Calculated properties

| compound | symmetry | case | measured | functional | remark | ionization energy [eV] |
|---|---|---|---|---|---|---|
| AgScS2 | R3m | (11-20)-oriented surface, 7.5 Å film | - | DFT-PBE | - | 5.79 |
| TlBS3 | P2_1/c | (010)-oriented surface, 17.6 Å film | - | DFT-PBEsol | - | 4.75 |
| ilmenite cadmium metastannate | R-3 | (11-20)-oriented surface, 8.2 Å film | - | revPBE | - | 6.48 |
| cuprite (dicopper oxide) | - | (111)-oriented surface, 4.9 Å film | ionisation energy 5.78 eV ((111) face, 90 K, 6 eV laser photoemission) | DFT-PBEsol | - | 5.22 |
| InN (indium mononitride) | F-43m | (110)-oriented surface, 8.8 Å film | - | DFT-PBEsol | - | 5.27 |
| TiO2 (titanium(IV) oxide) | - | film with its surfaces parallel to the (100) planes, about 12 Å thick | - | HSEsol | - | 7.06 |
| BiSbSeTe2 | - | neutral Sb vacancy in a sheet, 35-atom cell | - | hybrid DFT (HSE06) | doubtful | 5.85 |
| ordered Mg0.5Zn0.5O | R-3m | (10-10)-oriented surface, 5.3 Å film | - | PBE+D3 | - | 4.96 |
| SnSiO4 | I41/amd | (110) surface, 9.3 Å film | - | PBE+D3(BJ) | - | 7.87 |
| ordered Sc0.6In0.2Al0.2N | I4mm | (110)-oriented surface, 4.4 Å film | - | DFT (LDA) | - | 4.04 |
| BN (boron nitride) | P-6m2 | atomically thin sheet, 4 layers | - | HSE06@PBE | doubtful | 6.68 |
| PbBr2 (lead dibromide) | P6_3mc | atomically thin sheet, 2 layers | - | HSE03 | - | 7.55 |
| ordered In0.4Ga0.4Al0.2P | R3m | (11-20)-oriented surface, 7.9 Å film | - | DFT (r2SCAN) | - | 5.64 |
| Sb2S3 | R-3m | sheet, 2 layers | - | DFT (LDA) | - | 5.85 |
| BiSbS3 | Cm | atomically thin sheet, 2 layers | - | HSE06@PBE | doubtful | 6.57 |
| InGa2As3 | Imm2 | (100) surface, 10.2 Å film | - | r2SCAN+D3(BJ)-ATM | - | 5.13 |